First-principles data

With DFT (PBE), we obtain for Te (Pm-3m) (+0.75% biaxial strain in the (110) plane) a volume of 32.9 Å³/atom. In experiments on unstrained Te (P3221), the volume is 33.77 Å³/atom (diffraction).
Calculations on SnSiGe2 (No. 8) with DFT (r2SCAN) yield a formation energy of 0.09 eV/atom.
Calculations on Al8Te2Se3S3 (Cm) (-0.75% biaxial strain in the (100) plane) with rev-vdW-DF2 yield a hole mass (harmonic mean over directions) of 0.379 m_e, an energy relative to the unstrained cell of 0.969 meV/atom and a mean in-plane stress, positive in tension of -0.801 GPa.
Calculations on PbMgS2 (P3m1) with hybrid DFT (HSE06) yield a calculated smallest direct gap of 2.296 eV.
With DFT (r2SCAN), we obtain for SnPb4C3Ge2 (No. 156) (remark: doubtful: it includes the strain energy of another functional's geometry) a formation energy of 1.03 eV/atom.
With DFT (PBEsol), we obtain for Ru2Co2Zn2SiGe (No. 115) ([100]–[001] shear strain: +4.5%) (remark: doubtful) a density of states within about 0.2 eV of the Fermi level of 0.390 states/eV per atom.
Calculations on CuPt-ordered InGaAs2 (R3m) with DFT (r2SCAN) yield a bulk modulus of 63 GPa.
Calculations on SnCuO2 (P4mm) with DFT (LDA) yield a density of states within about 0.2 eV of the Fermi level of 0.412 states/eV per atom and a mean Fermi velocity of 3.352 10⁵ m/s.
Calculations on GeSi3O8 (No. 115) with GLLB-SC yield a mean electron effective mass of 0.66 m_e.
With DFT (PBE), we obtain for a two-dimensional (2D) nanosheet of ZnAu2SiS4 an ionization energy of 5.27 eV.
Calculations on Bi2MnFeO6 (R3) with MACE-MPA-0 (machine-learned potential) (remark: without LO-TO splitting) yield a highest zone-center phonon frequency of 478 cm-1.
Calculations on MnGa (No. 221) (at the lattice parameters of MnNi) with DFT (PBE) yield a largest spin moment on one atom of 2.324 μB.
Calculations on tantalum nitride (No. 194) with optB88-vdW yield a density of states within about 0.2 eV of the Fermi level of 0.264 states/eV per atom and a mean Fermi velocity of 4.727 10⁵ m/s.
With DFT (PBE), we obtain for In6PtGe2O9 (Fm-3m) (+1.5% biaxial strain in the (001) plane) an energy relative to the unstrained cell of 2.684 meV/atom and a mean in-plane stress, positive in tension of 2.163 GPa.
Calculations on Sc2In3BN6 (No. 8) with PET-OMat-S (machine-learned potential) (remark: without LO-TO splitting) yield a highest zone-center phonon frequency of 1063 cm-1.
Calculations on a two-dimensional (2D) nanosheet of Mg4I5Br3 (strained +4.5% along both in-plane axes) with HSE06@PBE yield an electron affinity of 2.74 eV.
With non-SCC DFTB (tight binding), we obtain for rutile-type silica an energy relative to the P3221 structure of 164.2 meV/atom.
Calculations on stannite copper zinc germanium selenide (No. 121) (+3% (001) biaxial strain) with MACE-MPA-0 (machine-learned potential) yield a volume of 23.0 Å³/atom. Experiment gives unstrained Cu2ZnGeSe4 (I-42m) a volume of 21.73 Å³/atom (diffraction).
Calculations on VAl3O6 (No. 146) with DFT (PBEsol) yield a largest spin moment on one atom of 1.474 μB.
With HSE06+SOC, we obtain for AlN (P63/mmc) a calculated band gap of 2.94 eV. Measurements on AlN (2H, P63mc) find a band gap of 6.2 eV (300 K).
With DFT (PBEsol), we obtain for dicalcium nitride (No. 166) a resistivity times mean free path, ρλ (in the basal plane) of 21.64 10⁻¹⁶ Ω m² and a resistivity times mean free path, ρλ (along c) of 246.8 10⁻¹⁶ Ω m².
With r²SCANh, we obtain for Mn2BiCl (No. 156) (6 GPa) a largest spin moment on one atom of 4.146 μB.
With DFT (PBE), we obtain for KLaHfTiO6 (F-43m) (remark: doubtful) a hole mass (harmonic mean over directions) of 1.345 m_e.
With DFT (PBE), we obtain for Bi4PO4I (C2/m) a formation energy of -0.82 eV/atom.
With PET-OMat-S (machine-learned potential), we obtain for CuAu-ordered Ga2SbAs (P-4m2) a lowest optical phonon at the zone centre (negative if imaginary) of 65.78 cm⁻¹.
Calculations on Ag2Al2SeS3 (No. 5) (-1.5% (001) biaxial strain) with HSE06@PBE yield a calculated band gap of 2.92 eV.
Calculations on TiVO4 (No. 65) (+1.5% (100) biaxial strain) with DFT (PBE) yield a net magnetic moment of 0.17 μB/atom.
Calculations on LiVO2 (R3m) with DFT (PBE) (remark: doubtful) yield a formation energy of -2.18 eV/atom.
Calculations on BiNO4 (No. 141) with SevenNet-l3i5 (machine-learned potential) yield a lowest optical phonon at the zone centre (negative if imaginary) of -181.7 cm⁻¹.
With DFT (r2SCAN), we obtain for PdPt3Ge2Si2 (No. 6) a volume of 15.7 Å³/atom.
Calculations on MnFeGe2 (No. 4) (uniaxial strain ε = -1.6% along [100]) with DFT (PBE) yield a net magnetic moment of 0.78 μB/atom.
With TPSS, we obtain for Al3B3N5P (No. 156) a mean electron effective mass of 0.12 m_e.